Calculated properties

rhombohedral Sn₂Co₃S₂ (space group No. 166)
functional: LDA
magnetic moment: 0.13 μB/atom
experimental value: saturation moment per atom 0.1329 μB (shandite, magnetometry)

trigonal W₃VS₇Te (space group No. 156)
functional: rVV10
magnetic moment: 0.07 μB/atom

tetragonal Co₂AgTi (space group No. 123)
functional: LDA
magnetic moment: 0.19 μB/atom

trigonal Fe₆N (space group No. 162)
functional: PBEsol
magnetic moment: 1.66 μB/atom

rhombohedral CoFe₇ (space group No. 166)
functional: AM05
magnetic moment: 2.25 μB/atom

Cr4PdAlS8 (space group F-43m), spins parallel
functional: MVS
magnetic moment: 0.79 μB/atom

orthorhombic YFe₂O (space group No. 74), -1.5% [010] uniaxial strain
functional: HSE06
magnetic moment: 0.03 μB/atom

hexagonal Mo₃Ni₂O₈ (space group No. 186), biaxial ε_∥ = +2%, (0001) plane
functional: PBEsol
remark: doubtful: this method may have relaxed the cell to another structure than the given one
magnetic moment: 0.29 μB/atom

tetragonal Bi₂Mn₃Sr₂O₂ (space group No. 139), AFM, alternating (100) planes
functional: r2SCAN
magnetic moment: 0.00 μB/atom

orthorhombic CoMgO₂ (space group No. 47)
functional: PBEsol
magnetic moment: 0.00 μB/atom

tetragonal Sn₂NiCoCa (space group No. 119)
functional: HSE06
magnetic moment: 0.33 μB/atom

tetragonal VMg₄O₅ (space group No. 87), parallel spins
functional: PBE0-1/3
magnetic moment: 0.30 μB/atom

hexagonal CoUGe (space group No. 194)
functional: HSE06
magnetic moment: 0.92 μB/atom
experimental value: CoUGe (orthorhombic TiNiSi-type, Pnma): saturation moment per atom 0.02333 μB (2 K, magnetization)

triclinic C₁₀H₂₂MnN₄O₁₆P₄ (space group No. 2)
functional: HSE06
magnetic moment: 0.09 μB/atom

tetragonal MoMnO₄ (space group No. 125)
functional: r2SCAN
remark: not the ground state
magnetic moment: 0.83 μB/atom

double perovskite IrCaSr₂O₆
functional: r2SCAN
remark: not the ground state
magnetic moment: 0.30 μB/atom

perovskite-type Mn₄C, +3.6% [001] uniaxial strain
functional: r2SCAN
magnetic moment: 2.56 μB/atom

rhombohedral CuMg₃O₄ (space group No. 166)
functional: PBEsol
magnetic moment: 0.12 μB/atom

tetragonal Ni₂CoRu₅ (space group No. 139), under an applied pressure of 16 GPa
functional: r2SCAN+SOC
magnetic moment: 0.26 μB/atom

tetragonal Cu₈V (space group No. 139), +4.5% [001] uniaxial strain
functional: PBEsol
remark: not the ground state
magnetic moment: 0.26 μB/atom

tetragonal SnNi₆Cr (space group No. 123)
functional: r2SCAN
magnetic moment: 0.27 μB/atom

rhombohedral Al₃Fe₈ (space group No. 166), FM
functional: PBEsol
magnetic moment: 1.46 μB/atom

ilmenite-type TiNiO₃, under an applied pressure of 12 GPa
functional: HSE06
magnetic moment: 0.40 μB/atom
experimental value: TiNiO3 (R-3) at ambient pressure: saturation moment per atom 0.446 μB (in a saturating field, 1.5 K, pulsed-field magnetisation)

RhSi4O10 (space group P4/ncc)
functional: HSE06+D3
magnetic moment: 0.20 μB/atom

tetragonal Li₂MnSiTe₄ (space group No. 121)
functional: PBEsol+SOC
magnetic moment: 0.62 μB/atom

orthorhombic IrCo₃ (space group No. 71)
functional: TM
magnetic moment: 1.63 μB/atom

orthorhombic Ni₅Co₄Cu₃ (space group No. 25), under an applied pressure of 20 GPa
functional: AM05
magnetic moment: 0.74 μB/atom

cubic ordered PuSe₀.₂₅S₀.₇₅ (space group No. 221)
functional: HSEsol
magnetic moment: 2.84 μB/atom

hexagonal AlPtMn (space group No. 194)
functional: LAK
magnetic moment: 1.35 μB/atom

Ti3Cr5 (space group Im-3m), on the lattice of V3Cr5
functional: r2SCAN
remark: doubtful
magnetic moment: 0.60 μB/atom

orthorhombic Pb₃SnMn₂ (space group No. 42), biaxial ε_∥ = +2.4%, (001) plane
functional: rev-vdW-DF2
magnetic moment: 0.97 μB/atom

CaCo3CuB (space group P6/mmm), -1.5% biaxial strain in the (0001) plane
functional: PBEsol
magnetic moment: 0.39 μB/atom